Crystal & Space group & System & Method & Remark & Volume [Å³/atom] & experiment \\
\hline
rhombohedral lithium osmium oxide LiOsO₃ & R-3c & (0001) in-plane biaxial strain of +1.5% & PBE & - & 10.2 & - \\
orthorhombic zinc tin oxide ZnSnO₃ & Pnma & - & PET-OMat-S (machine-learned potential) & - & 11.5 & - \\
monoclinic ordered Ga₀.₈Al₀.₂As & Cm & - & GFN1-xTB (tight binding) & - & 23.5 & - \\
orthorhombic ordered W₀.₅Mo₀.₅N & Pmm2 & -0.75% [100] uniaxial strain & SevenNet-0 (machine-learned potential) & - & 10.4 & - \\
rhombohedral TiVCN & R3m & +2.4% [0001] uniaxial strain & PET-OMAD-S (machine-learned potential) & - & 9.2 & - \\
SnSiO4 & Cmmm & - & r²SCAN+D3(BJ)-ATM & - & 9.8 & - \\
trigonal chromium molybdenum nitride CrMoN₂ & P-3m1 & (0001) in-plane biaxial strain of +1.5% & PET-MAD-S 1.6 (machine-learned potential) & - & 9.2 & - \\
monoclinic ordered Ge₀.₂₅Si₀.₇₅O₂ & C2 & - & PBE & - & 14.6 & - \\
hexagonal Nb-Mn-Co compound Nb₂MnCo₃ & P6₃/mmc & - & PBEsol & - & 12.3 & - \\
hexagonal copper gallium tin nitride CuGa₂SnN₄ & P-6m2 & - & PBEsol & - & 12.1 & - \\
tetragonal PbTiO3 & P4mm & +1% biaxial strain in the (001) plane & PET-OMat-S (machine-learned potential) & doubtful: it relaxed to a cell whose proportions differ from the given one's by over 8% & 14.0 & unstrained PbTiO3 (P4mm): volume = 12.66 Å³/atom (90 K, diffraction) \\
monoclinic cadmium magnesium telluride CdMg₅Te₆ & C2 & - & LDA & - & 25.7 & - \\
TiO2 & P3221 & +0.75% biaxial strain in the (0001) plane & PET-OMat-S+D3(BJ) (machine-learned potential) & - & 17.6 & unstrained TiO2 (P42/mnm): volume = 10.41 Å³/atom (diffraction) \\
Ag4CuAl5 & P-6m2 & at 3 GPa & PBEsol & - & 15.3 & - \\
orthorhombic BaSiO₃ & Amm2 & (001) in-plane biaxial strain of -1% & rigid-ion Morse (force field) & - & 13.2 & - \\
Hf2SiN4 & Fd-3m & +1% biaxial strain in the (111) plane & PET-MAD-S 1.6 (machine-learned potential) & - & 11.6 & - \\